crystal & space group & case & theory & remark & result & expt. \\
\hline
orthorhombic CuBiBaS2Se & #63 & - & PET-OMat-S (machine-learned potential) & - & formation energy -0.89 eV/atom & - \\
trigonal VP2O6F2 & #147 & - & rev-vdW-DF2 & - & formation energy -2.45 eV/atom & - \\
triclinic GaAgP2SeS5 & #1 & - & HSE06+D3 & - & mean electron effective mass 0.35 m_e & - \\
tetragonal Pt3CoY2Si4 & #115 & - & PBEsol & - & transverse speed of sound in a polycrystal 2.514 km/s; elastic Debye temperature 331.4 K & - \\
LiTaRhTl & F-43m & - & BLYP & - & volume 17.1 Å³/atom & - \\
C20H8N2S4 & P21 & at 1.5 GPa & optPBE-vdW & doubtful & hole mass (harmonic mean over directions) 6.668 m_e & - \\
orthorhombic SrH2F4 & #70 & - & PBEsol & - & hole mass (harmonic mean over directions) 4.875 m_e; shear modulus (Hill average) 15.95 GPa; Young's modulus (Hill average) 43.12 GPa; Poisson's ratio (Hill average) 0.352; longitudinal speed of sound in a polycrystal 4.677 km/s & - \\
tetragonal PbTlBr3 & #140 & - & TASK & - & computed band gap 3.23 eV & - \\
rhombohedral Bi2ScLiO6 & #146 & - & r2SCAN & - & hole mass (harmonic mean over directions) 1.599 m_e & - \\
tetragonal barium zirconate (BaZrO3) & #140 & - & evGW@r2SCAN & - & computed smallest direct gap 5.490 eV; median energy of the optical transitions 10.69 eV & BaZrO3 (cubic perovskite, Pm-3m): smallest direct gap 4.89 eV (UV-visible transmittance) \\
monoclinic C4H16Cl4FeN2 & #14 & - & r2SCAN+D3(BJ) & - & volume 11.1 Å³/atom & volume 11.92 Å³/atom (173 K, diffraction) \\
orthorhombic ZnBeSeTe & #25 & -3% biaxial strain in the (010) plane, other dimensions held & PBEsol & doubtful & static dielectric constant 9.5 & - \\
MnBiO4 & I41/amd & spins parallel & PBEsol & - & lattice constant a 7.217 Å; lattice constant c 6.382 Å; density 6.552 g/cm³; mean distance to the nearest neighbour 1.815 Å & - \\
tetragonal NiCaO2 & #123 & - & PBEsol & - & formation energy -1.69 eV/atom & - \\
tetragonal PdMnYGe2 & #119 & - & LDA & - & net magnetic moment 0.61 μB/atom & - \\
higher manganese silicide Mn4Si7 & - & +0.8% uniaxial strain along [001] & r2SCAN & - & lattice constant a 5.448 Å; lattice constant c 17.28 Å; density 5.391 g/cm³; mean distance to the nearest neighbour 2.293 Å; shortest distance from Si to its first shell of neighbours 2.268 Å; longest distance from Si to its first shell of neighbours 2.873 Å & unstrained Mn4Si7 (P-4c2): a = 5.53 Å (approximate, common to the higher manganese silicides); unstrained Mn4Si7 (tetragonal Mn4Si7 type, P-4c2): density 5.186 g/cm³ \\
monoclinic Cu2RuO2F4 & #12 & - & HSE06 & - & computed band gap 1.39 eV & - \\
cubic SnTi3 & #221 & +2.25% shear strain between [110] and [001] & HSE06 & - & computed band gap 0.00 eV & - \\
rhombohedral Si5CSn4 & #160 & -1% biaxial strain in the (11-20) plane & GFN1-xTB (tight binding) & - & volume 22.8 Å³/atom & - \\
monoclinic V3Ti3Ge5 & #12 & - & PBE & - & lattice constant a 18.36 Å; lattice constant b 5.080 Å; lattice constant c 7.814 Å; β of the conventional cell 115.1 ° & - \\
trigonal W4V2C3N3 & #156 & on the lattice of Nb2W4C3N3 & PET-OMat-S (machine-learned potential) & - & bulk modulus 251 GPa & - \\
rhombohedral Er2TeS & #166 & - & PBEsol & - & net magnetic moment 1.14 μB/atom & - \\
orthorhombic Mg4CaBaAs4 & #67 & - & LMBJ & - & computed band gap 1.03 eV & - \\
Ta3MoC4 & I4/mmm & - & PET-MAD-S 1.6 (machine-learned potential) & - & elastic constant C44 76.78 GPa; Poisson's ratio (Hill average) 0.293; longitudinal speed of sound in a polycrystal 5.906 km/s; transverse speed of sound in a polycrystal 3.197 km/s; elastic Debye temperature 479.1 K & - \\
hexagonal PbFe2La & #194 & - & LDA & - & volume 20.5 Å³/atom & - \\
monoclinic ZrMo3S7Te & #6 & - & optPBE-vdW & - & formation energy -0.98 eV/atom & - \\
InAl2GaAs2Sb2 & Cm & - & r2SCAN & - & onset of strong absorption (10 per μm) 2.196 eV; reflectance at 589 nm 36.27 %; refractive index at 589 nm 3.991; refractive index at 193 nm 1.078; extinction coefficient at 193 nm 2.459 & - \\
post-perovskite iron(III) oxide & #63 & -2.4% biaxial strain in the (001) plane & PBEsol & doubtful & volume 8.4 Å³/atom & unstrained Fe2O3 (R-3c): volume 10.06 Å³/atom (diffraction) \\
monoclinic Be2F3I & #8 & +1.5% uniaxial strain along [010], other dimensions held & r2SCAN+D3(BJ) & - & energy relative to the unstrained cell 1.124 meV/atom; uniaxial stress, positive in tension 1.660 GPa & - \\
trigonal Zn3Cu2MgSi2 & #156 & - & HSE06 & - & computed band gap 0.00 eV & - \\
triclinic ZnCd2Mg2S5 & #1 & - & r2SCAN & - & computed band gap 2.53 eV & - \\
Na2PbHfSe4 & P2/m & - & PET-OMat-S (machine-learned potential) & - & shear modulus (Hill average) 21.61 GPa; Young's modulus (Hill average) 53.95 GPa; Poisson's ratio (Hill average) 0.248; longitudinal speed of sound in a polycrystal 3.295 km/s; transverse speed of sound in a polycrystal 1.907 km/s; elastic Debye temperature 212.4 K & - \\